Calculated properties

the surface step N2H4* + Cl* → NH2NH* + HCl* on the (110) face of tungsten was studied in rev-vdW-DF2 (remark: this method missed its lab check), where its activation barrier from the separately adsorbed reactants equals 1.55 eV. Within RPBE on rescaled r²SCAN geometries, a freestanding 1.1 nm (111) film of cubic rhodium metal [Fm-3m] (5-layer slab at 300 K, current in the [1-21] direction) (remark: not checked against measurements; functionals differ widely on its moments) is found to have a ballistic conductance per width of 25.5 G₀/nm, a ballistic conductance per cross-sectional area of 1.77 ×10¹⁵ S/m², a ratio to the bulk's ballistic conductance per area of 0.787 and a ratio to the bulk's conductivity (at the same constant relaxation time) of 0.653. The band of the symmetric Ru-O stretch of O bonded to C and three Ru (mixed with the skeletal bend at Ru bonded to O and 9 Ru; motion of the slab's own bonds; one mode per cell) at the reacting site before the step OMe* + H* → MeOH (earlier: MeOH dissociates at a bond to H) on clean (0001) surface of ruthenium (1.0 nm² supercell) was studied in PBEsol (remark: not checked against measurements), where its infrared intensity (per cell, field normal to the surface) equals 0.3 km/mol. the reaction SiC* → C* + Si* on Si-terminated tetragonal MoSi2(112) was studied in harmonic transition-state theory on r²SCAN+rVV10//rev-vdW-DF2 (remark: the same calculation in rev-vdW-DF2 missed its lab check on barriers; the surface itself rearranges), where its log10 of the forward rate constant in s⁻¹ (200 °C) equals -0.2, its log10 of the forward rate constant in s⁻¹ (300 °C) equals 2.1, its log10 of the forward rate constant in s⁻¹ (400 °C) equals 3.7 and its log10 of the backward rate constant in s⁻¹ (300 °C, per site at unit coverages) equals 9.0. Within ωB97M-V//ωB97X-D3(BJ), the product complex of the gas-phase reaction Al(CH3CH(CH3)O)(CH3)2 + Si(OCH3)(OSiH3)3 → Al(CH3CH(CH3)O)(CH3O)(CH3) + Si(CH3)(OSiH3)3 (singlet; second reactant: a molecular model of a methoxy group; surface modeled: silica) (remark: not checked against measurements) is found to have an enthalpy at 298 K relative to the separated reactants of -133.9 kJ/mol. Within rev-vdW-DF2, the band of the wag of SiH2 bonded to two Si (one mode per cell) at the reacting site after the step SiH2(g) → SiH2* (at the two atoms of one dimer (bare Si and bare Si)) on silicon (001) (clean, 2x1 reconstruction) (2.4 nm² supercell) (remark: the product may have lower forms) is found to have a harmonic wavenumber of 542 cm-1. Within HSE06 ΔSCF on r²SCAN geometries, an In atom (neighbours O at 2.08, 2.14, 2.19, 2.19, 2.22 and 2.38 Å; nearest metal Zn at 3.18 Å) in amorphous 2:1:1 indium-gallium-zinc oxide (defect-free quenched configuration #1) (remark: not checked against measurements; a learned potential made the glass) is found to have a core-level In 3d binding-energy shift (relative to its element's mean in the defect-free film) of -0.27 eV. the decomposition of surface-bound SiHN(CH3)2 to surface-bound SiN(CH3)2 and hydrogen adatom on Mo(111) was studied in rev-vdW-DF2 (remark: this method missed its lab check), where its activation barrier from the adsorbed reactant equals 0.17 eV. the aqueous cleavage of the Si-O bond of Si(OSiH3)(OH)2-OSiH3 (a cluster model of SiO2) by HF (1 further explicit water, etchant at 1 mol/L, an alternative to the lowest path found, associative path) was studied in LC-ωPBE-D3(BJ)/SMD//B3LYP-D4 (remark: this method missed its lab check), where its Gibbs energy barrier at 25 °C (largest rise from the reactants or any minimum reached first) equals 87.4 kJ/mol. Interstitial hydrogen next to a native oxygen interstitial in monoclinic IGZO [P2/m] (Ga and Zn ordered in rows, charge -1, C1 but nearly Cs symmetry, local vibrational mode: the highest of 4 found about its light atoms, mainly a stretch of O-H) was studied in r2SCAN (remark: the defect has a further local mode, which wasn't calculated), where its anharmonic fundamental wavenumber (along this mode alone) equals 3616 cm-1, its anharmonic first-overtone wavenumber equals 7056 cm-1, its anharmonic fundamental wavenumber (with D in place of H) equals 2662 cm-1, its anharmonic H/D wavenumber ratio equals 1.359 and its anharmonic change of the wavenumber (from the harmonic one) equals -4.6 %. Within ωB97M-V//ωB97X-D3(BJ), gaseous BHMe (name: hydrido(methyl)boron) is found to have a change in the cation's energy on relaxing from the neutral's geometry of -1.07 eV. Within rev-vdW-DF2, the reaction Ta(cyclo[CCHCHCHCH])* → Ta* + cyclo[CCHCHCHCH]* on N-terminated ε-TaN(10-11) (remark: this method puts whole depositions too far uphill) is found to have a reaction energy (each species adsorbed separately) of 0.98 eV. Within PBEsol ΔSCF on r²SCAN+rVV10 geometries, a Mo atom (in ClMoO2; bonded to 2 O and Cl, and to Cu of the surface) of reacted MoO2Cl2 (split into ClMoO2 (on Cu) and Cl (on Cu)) on clean (100) surface of copper (areal coverage of 0.99 per square nanometer) (remark: not checked against measurements; other products may be lower; less sure for a transition metal in a compound) is found to have a core-level Mo 3d5/2 binding-energy shift (relative to Mo bonded to 2 O and 2 Cl in gaseous MoO2Cl2, after adding the adsorbate-free surface's work function) of -5.26 eV. Within HSE06 on r²SCAN geometries, an O atom (bonded to 1 In and 3 Ga; 3.07 Å from the defect) at an O vacancy holding one H (charge +1; as H on metal; the missing O was bonded to 3 In and 1 Ga; nearest metals Ga at 1.8 Å, In at 2.3 Å, In at 2.4 Å, Ga at 3.2 Å and In at 3.3 Å) in amorphous In-Ga-O with In:Ga = 1:1 (remark: such values missed their lab check; a learned potential made the glass; the sign means little, as η is near 1) is found to have a quadrupole coupling C_Q of ¹⁷O of -3.03 MHz. A Ga atom (neighbours O at 1.83, 1.86 and 1.87 Å; nearest metal Zn at 2.64 Å; 4.53 Å from the defect) with the most spin in its sphere at an O vacancy holding one H (charge 0; as H on metal; the missing O was bonded to 2 Ga and 1 Zn; nearest metals Ga at 1.9 Å, Ga at 2.0 Å, Zn at 2.1 Å, Ga at 2.6 Å and Zn at 3.1 Å) in amorphous Ga-Zn-O with Ga:Zn = 2:1 was studied in LAK on r²SCAN geometries (remark: not checked against measurements; a learned potential made the glass; the isotropic part lacks core polarization; this form is never the stable one in HSE06), where its isotropic ⁶⁹Ga hyperfine coupling equals 2201 MHz, its principal ⁶⁹Ga hyperfine value (smallest in size) equals 2125 MHz, its principal ⁶⁹Ga hyperfine value (middle in size) equals 2127 MHz and its principal ⁶⁹Ga hyperfine value (largest in size) equals 2350 MHz. Within PBE0-D3(BJ), the gas-phase reaction Si(NHtBu)(OMe)3 → Si(NH2)(OMe)3 + Me2C=CH2 is found to have a magnitude of the transition state's imaginary frequency of 1731 cm-1, a C-H distance in the transition state (breaking bond) of 1.284 Å, a N-C distance in the transition state (breaking bond) of 2.227 Å and a N-H distance in the transition state (forming bond) of 1.474 Å. Within transition-state theory on rev-vdW-DF2//r²SCAN+rVV10, the reaction O-H* + HfI4 → O-HfI3* + HI at a full inhibitor layer of bis(dimethylamino)dimethylsilane (bound by SiMe2(NMe2)2 + H* → SiC4H12N* + C2H7N; 2.1 per nm²), less one molecule per cell, on a-SiO2 (4.1 OH/nm²) (lateral cell area 1.45 nm², under 10 Pa of gas) (remark: not checked against measurements; an unconfirmed saddle; one patch of a glass that a learned potential made; the reference layer relaxed to a lower form; the separated products may be too high; the slab has a lower form; with estimated vibrations) is found to have a log10 of the net rate per site in s⁻¹, ignoring competing reactions (150 °C) of -0.4, a log10 of the net rate per site in s⁻¹, ignoring competing reactions (250 °C) of -0.7 and a log10 of the net rate per site in s⁻¹, ignoring competing reactions (350 °C) of -0.8. Within DLPNO-CCSD(T)/CBS//B3LYP-D4 plus ωB97M-V/SMD solvation, Si-O bond breaking by OH⁻ (aqueous, SiO_xN_y cluster model Si(NH2)3-OSiH3) (microsolvated by 3 extra waters, 1 mol/L etchant, associative route) (remark: this method missed its lab check; the change with temperature is unreliable) is found to have a log10 of the Eyring rate per bond in s⁻¹ (80 °C, 1 mol/L of etchant) of 0.4. Within ωB97M-V//ωB97X-D3(BJ), the gas-phase dissociative ionization e⁻ + TiClBr3 → TiClBr2 + Br⁺ + 2 e⁻ (remark: not checked against measurements; unsure, as CCSD(T) disagrees) is found to have a thermochemical threshold energy at 0 K of 14.55 eV. Within RPBE on rescaled r²SCAN geometries, a freestanding nanowire (growth direction [001], diameter 0.78 nm) of tetragonal titanium aluminide [P4/mmm] (indices of the four-atom cell, 12 atoms per repeat, as Al6Ti6, 300 K, current along the wire) (remark: not checked against measurements; very sensitive to the Fermi level) is found to have a ballistic conductance (Fermi level shifted by -0.2 eV) of 4.85 G₀, a ballistic conductance (Fermi level shifted by -0.1 eV) of 3.46 G₀, a ballistic conductance (Fermi level shifted by +0.1 eV) of 3.44 G₀ and a ballistic conductance (Fermi level shifted by +0.2 eV) of 5.53 G₀. Within ωB97M-V/C-PCM//B3LYP-D4, the aqueous cleavage of the Ge-Ge bond of Ge(GeH3)(OH)2-GeH3 (a cluster model of germanium) by water (helped by H3PO4) (3 further explicit waters, etchant at 1 mol/L, direct path with no adduct) (remark: this method missed its lab check) is found to have a Gibbs energy of the reactant complex relative to the separated reactants (25 °C) of 15.3 kJ/mol, a Gibbs energy of the intermediate relative to the separated reactants (with the bond broken and a new group on the center, 25 °C) of 142.4 kJ/mol, a Gibbs energy of the second transition state relative to the separated reactants (2 H transfers, 25 °C) of 152.0 kJ/mol and a Gibbs energy of the product complex relative to the separated reactants (25 °C) of 14.2 kJ/mol. Within PBEsol + a wind-force scattering model, the jump of one matrix copper atom into an adjacent vacant copper site in orthorhombic Cu3Al [Pmmn] (2.57 Å hop from Cu 2b to Cu 4e, jump vector (-0.5, -0.25, 0.17) in fractional coordinates, a < b) (remark: the same calculation in r2SCAN missed its lab check) is found to have an electron-wind coefficient K, the wind's effective charge times the resistivity (negative if pushed along the electron flow) (current along the jump) of -68 μΩ cm. Within r²SCAN ΔSCF on HSE06 geometries, a Hf atom (bonded to 1 H at 1.80 Å and 5 O at 2.05 to 2.31 Å; bonded to the added H; 1.0 Å into the amorphous HfO2 from the interface) at interstitial H (charge -1; 0.5 Å into the amorphous SiO2 from the interface) in a stack of amorphous HfO2 film on amorphous SiO2 (remark: atoms' shifts narrowly missed their lab check; one small model of the interface; includes a wider rearrangement of the stack; the frozen core made Hf's shifts 21% too large in test molecules) is found to have a core-level Hf 4f binding-energy shift (relative to the mean line inside the amorphous HfO2 without the defect) of -0.23 eV. a free-standing (100) film of 8 cation layers cut from tetragonal (P42/nmc) HfO2 (indexed on a 3.6 × 3.6 × 5.2 Å cell, with 4 H2O taken up on each face per 37 Å² cell) was studied in LDA on r²SCAN+rVV10 geometries (remark: not checked against measurements; it may have no barrier to the lower form; some molecules are loosely bound and turn easily; sensitive to the arrangement of H; only metastable), where its magnitude of the difference between its faces' vacuum levels equals 0.49 eV. Within r²SCAN + T-matrix, lanthanum incorporated on the carbon sublattice in 4H-silicon carbide (4H polytype, hexagonal C site, charge state -1, La relaxed off-center) (remark: not checked against measurements; the defect's scattering is probably a little low; a weak resonance can come from the cell's size) is found to have a resonant phonon-scattering frequency of 3.5 THz. Within HSE06 on r²SCAN geometries, an In atom (bonded to 5 O at 2.06 to 2.23 Å) in amorphous In-Ga-Zn oxide (In:Ga:Zn = 1:3:2) (defect-free, quenched sample 3) (remark: such values missed their lab check, which had only other elements; a learned potential made the glass; the sign means little, as η is near 1) is found to have a quadrupole coupling C_Q of ¹¹⁵In of -274 MHz. Within PBE0-D3(BJ)//ωB97X-D3(BJ), gaseous Ni(CO)3(N2) (name: tricarbonyl(dinitrogen)nickel) (remark: not checked against measurements; the double hybrid and the other functionals disagree) is found to have a vertical ionization energy of 8.20 eV and an adiabatic ionization energy of 7.73 eV. an adlayer of NiCp on Si-terminated NiSi2(111) (1.54 nm² surface supercell) was studied in rev-vdW-DF2, where its work function (0.7 per nm²) equals 4.41 eV, its mean Bader charge per adsorbate (0.7 per nm²) equals -0.64 e, its work function (1.3 per nm²) equals 4.22 eV, its mean Bader charge per adsorbate (1.3 per nm²) equals -0.67 e, its work function (2.0 per nm²) equals 4.05 eV and its mean Bader charge per adsorbate (2.0 per nm²) equals -0.68 e. An O atom (bonded to 4 In; 3.26 Å from the defect) at interstitial H (charge +1; as a hydroxyl; nearest metals In at 2.5 Å, In at 2.5 Å, In at 2.6 Å, In at 2.7 Å and In at 2.8 Å) in amorphous In2O3 was studied in LAK on r²SCAN geometries (remark: such values missed their lab check; a learned potential made the glass), where its quadrupole coupling C_Q of ¹⁷O equals 1.89 MHz. The reaction Sc(CO)* + 3 F* → Sc vacancy + ScF3(CO)(g) at a top Sc atom (originally bonded to 5 F) on ScF3(100) at its fivefold site (surface unit cell of 1.62 nm²) was studied in RPBE//r²SCAN+rVV10 (remark: not checked against measurements; the vacancy's form may be peculiar to r2SCAN+rVV10), where its desorption energy of the etch product equals 4.49 eV. the gas-phase reaction Ca(OiPr)2 → CaH(OiPr) + Me2CO was studied in ωB97M(2)//ωB97M-V (remark: not checked against measurements; the saddle lies below the separated products), where its activation enthalpy at 298 K (one step) equals 125.6 kJ/mol. Cu2O [Pn-3m] was studied in rev-vdW-DF2, where its volume equals 13.0 Å³/atom. When it is measured, the volume is 12.96 Å³/atom (diffraction).